First-principles data

SnSi3 [P-4m2], -1.5% biaxial strain in the (001) plane by PET-OMat-S (machine-learned potential) -> volume 23.4 Å³/atom
monoclinic CuC₂N₂Te₂ [C2/m] by LDA -> computed band gap 0.00 eV
NaBiTi2O6 [C2/m] by PBE -> shortest distance from Bi to another atom 2.328 Å
rhombohedral ZrNI [R3̄m] by r2SCAN+rVV10 -> volume 21.1 Å³/atom
SbNbO4 [Cmmm], at 8 GPa by PBE -> volume 13.3 Å³/atom [expt.: SbNbO4 (Pna21) at ambient pressure: volume 13.47 Å³/atom (diffraction)]
2H-WSSe, shear strain of +5.4% between the [0001] and [112̄0] directions by PBE+D3(BJ) (remark: without LO-TO splitting) -> highest zone-center phonon 417 cm-1 [expt.: WSSe (Janus 2H-type monolayer, P3m1): highest zone-centre phonon 420 cm⁻¹ (monolayer, 298 K, Raman)]
monoclinic ZnCdIn₄Se₈ [C2], uniaxial [001] strain of +0.5% by HSE06@PBE -> computed smallest direct gap 1.758 eV
MoS₂, sheet, in-plane strain: -1.6%, biaxial by GFN1-xTB (tight binding) (remark: without LO-TO splitting) -> highest zone-center phonon 419 cm-1
HfNb4N5 [I4/mmm] by PET-OMAD-S (machine-learned potential) -> volume 10.7 Å³/atom
rhombohedral V₂CoNiSi₂ [R3m] by PET-OMat-S (machine-learned potential) -> elastic constant C44 89.87 GPa, Poisson's ratio (Hill average) 0.279, longitudinal speed of sound in a polycrystal 7.309 km/s, transverse speed of sound in a polycrystal 4.048 km/s, elastic Debye temperature 565.4 K
Mo5B2Si [I4/mcm] by r²SCAN -> density of states within about 0.4 eV of the Fermi level 0.590 states/eV per atom
FeGa2Te4 [P-42m] by PW91 (remark: doubtful: it includes the strain energy of another functional's geometry) -> formation energy -0.20 eV/atom